r2SCAN gives LuCo4B in P6/mmm, No. 191 (spin-unpolarized) a volume of 11.5 Å³/atom.

r²SCAN+rVV10 predicts that Pb3EuSe4 in Cmmm, No. 65 has a volume of 29.0 Å³/atom.

r2SCAN gives Ni7Ti2O11 in C2/m, No. 12 a volume of 9.8 Å³/atom.

HSE06 gives ordered PbHf0.5Ti0.5O3 in R3m, No. 160 a volume of 13.3 Å³/atom.

r²SCAN+rVV10 gives Ba2PdTe in R-3m, No. 166 a volume of 38.4 Å³/atom.

r²SCAN+rVV10 predicts that Mn5As2Te2 in P-3m1, No. 164 has a volume of 23.1 Å³/atom.

r²SCANh gives Li7N2Cl in R3m, No. 160 a volume of 11.2 Å³/atom.

PBE gives HfOs3 in Pm-3m, No. 221 a volume of 15.7 Å³/atom.

r²SCAN+U predicts that NiCo2MnO6 in R3, No. 146 has a volume of 9.0 Å³/atom.

r²SCAN+rVV10 gives (H3O)Cl·H2O in Cm a volume of 9.3 Å³/atom. Experiment gives H5ClO2 (P21/c) a volume of 9.90 Å³/atom (diffraction).

r²SCAN+rVV10 predicts that AgBi2O2I3 in I4/mmm, No. 139 has a volume of 25.6 Å³/atom.

optB86b-vdW gives aluminum oxide hydroxide in R3m, No. 160 a volume of 8.0 Å³/atom. As measured, AlO(OH) (Pnma) has a volume of 7.37 Å³/atom (diffraction).